Computed values

In5P4Sb (I-4m2), +1.5% uniaxial strain along [001], other dimensions held by PBE0 -> computed band gap 1.2 eV
trigonal ScSiTe3 (P-31m) by HSE06+D3 -> computed band gap 1.2 eV
tetragonal CaHfN2 (I41/amd) by DFT-PBEsol (remark: doubtful: the gap is so narrow that the bands may be crossed or inverted) -> computed band gap 0.0 eV
Mg2CdSn3O6 (Cm) by r2SCANh -> computed band gap 2.6 eV
tetragonal PtRhNiAl3 (P4mm), -2.4% [110] uniaxial strain by DFT-PBEsol -> computed band gap 0.0 eV
monoclinic C7H11NO4 (P21), pressure: 4 GPa by DD-r2SCANH -> computed band gap 8.0 eV
monoclinic Y5Mo2O12 (C2/m) by hybrid DFT (HSE06) -> computed band gap 1.3 eV
Ba2Au2HfS5 (C2/m) by hybrid DFT (HSE06) -> computed band gap 0.6 eV
Ca2TaPbO6 (R3) by hybrid DFT (HSE06) -> computed band gap 0.0 eV
cubic Pt3O4 (Pm-3n), -1.5% [001] uniaxial strain by hybrid DFT (HSE06) -> computed band gap 0.0 eV
LaOsAl4 (Pmma) by BEEF-vdW -> computed band gap 0.0 eV
rhombohedral CuTeAsSe (R3m) by mBEEF -> computed band gap 0.4 eV
rhombohedral K2InSbI6 (R3) by rSCAN -> computed band gap 1.1 eV
triclinic V2WSiGe5 (P1), -2.4% [010] uniaxial strain by DFT-PBEsol -> computed band gap 0.0 eV
tetragonal BaAl2S4 (I422) by HSE12s -> computed band gap 4.9 eV [experiment: BaAl2S4 (cubic, Pa-3): band gap 4.1 eV]
Mg6TiO8 (Fm-3m), +2% uniaxial strain along [001] by CAM-B3LYP -> computed band gap 8.7 eV
orthorhombic Rb2Ag2HfSe4 (C222) by GW (G0W0@HSE06) -> computed band gap 3.0 eV
OsRuRh8 (P2/m), -3% biaxial strain in the (100) plane, other dimensions held by OFR2 -> computed band gap 0.0 eV
monoclinic Cu2SiS3 by r2SCANh -> computed band gap 2.4 eV [experiment: band gap 2.56 eV (powder)]
orthorhombic Cu2PbTe3 (Imm2) by hybrid DFT (HSE06) -> computed band gap 0.0 eV
trigonal La2Au6Al (P-3m1), -0.8% [0001] uniaxial strain by DFT (r2SCAN) -> computed band gap 0.0 eV
trigonal AlGeTe3 (P-31m), lattice fixed to that of InGeTe3 by DFT (LDA) -> computed band gap 0.5 eV
triclinic C16H4Cl4N4 (P-1), under biaxial strain of -0.5% in the (010) plane by HSE06+D3(BJ) -> computed band gap 2.3 eV
triclinic C20H14MnS10 (P-1) by LDA+U (remark: doubtful: the gap is so narrow that the bands may be crossed or inverted) -> computed band gap 0.1 eV